compound  symmetry  case  measured  theory  volume [Å³/atom]
Nb2CSe2  R-3m  -  -  r2SCAN+D3(BJ)  17.3
Ga2NP  P3m1  under biaxial strain of -1.2% in the (10-10) plane  -  r²SCAN  15.4
InRu2LuY2  I4/mmm  -  -  PBEsol  20.8
Rb3ClBr2  P-3m1  -  -  PBEsol  38.4
GaIn2As3  I-4m2  -  -  r²SCAN  26.5
Ag2ScGaSe4  I-4  -  -  r²SCAN  26.3
Ga4Ca2Sr  Immm  -  -  MS-PBEl  27.0
CuGePS  R3m  -  -  r²SCAN  18.7
NiAs-type PdTe  -  ε_[0001] = -2.25%, uniaxial  unstrained PdTe (P63/mmc): volume = 21.17 Å³/atom (diffraction)  AM05  20.8
BaNaSF  P4/nmm  ε_[001] = +3.6%, uniaxial  -  r2SCAN+D3(BJ)  22.5
HfK2Cl2Br4  C2/m  -  -  PBEsol  30.7
AlIn4As4Sb  R3m  -  -  r2SCAN+D4  28.4